Re3Si4 (space group I4/mmm); PBEsol; bulk modulus 270 GPa
Ca3ZnO4 (space group Cmmm), -2.4% uniaxial strain along [001]; r²SCAN+D3(BJ)-ATM; average volume per atom 12 Å^3/atom
La2Y2O4TeSe (space group Amm2, No. 38), +2% equibiaxial strain in (001); PBEsol; static relative permittivity 35
Sn4PbSi3 (space group R3m, No. 160), fixed Sn4GeSi3 cell; HSE06; lowest zone-centre optic mode frequency (negative when imaginary) 24.46 cm-1
CoC2N2S2 (space group C2/m, No. 12); rVV10 (remark: doubtful); average volume per atom 15 Å^3/atom; vs measured: volume = 16.72 Å³/atom (300 K, diffraction)
GaB2N2P (space group I-4m2, No. 119); PBEsol; mh* (harmonic average over directions) 0.329 m₀; Voigt–Reuss–Hill shear modulus 164.6 GPa; aggregate Young's modulus Y (VRH) 393.2 GPa; single-crystal elastic constant C11 450.1 GPa; single-crystal elastic constant C12 38.37 GPa
Cs2KMoBr6 (space group Fm-3m, No. 225); PBEsol; maximum atom-resolved spin moment 2.234 μ_B
NaLiSrSiO4 (space group I-4), -3% biaxial strain in the (001) plane, other dimensions held; GW (G0W0 from PBE); calculated min. direct gap 7.851 eV
NbVAu2 (space group P4/mmm), -1.5% biaxial strain in the (110) plane; r²SCAN; density of states within about 0.2 eV of the Fermi energy 1.015 states/eV per atom; avg. Fermi velocity vF 3.357 10⁵ m/s; strain energy 4.761 meV/atom; average in-plane normal stress (+ tensile, − compressive) -3.902 GPa
rock-salt zirconium nitride, +2.4% [001] uniaxial strain, lateral dimensions fixed; LDA; density of states within about 0.2 eV of the Fermi energy 0.324 states/eV per atom; avg. Fermi velocity vF 10.30 10⁵ m/s; strain energy 11.78 meV/atom; uniaxial stress (+ tensile, − compressive) 12.90 GPa
YIrH6 (space group R-3m, No. 166); r²SCAN; average volume per atom 8 Å^3/atom
YLuNb2O8 (space group I-4); SevenNet-l3i5 (machine-learned potential); highest zone-center phonon frequency of the computed cell 759.9 cm-1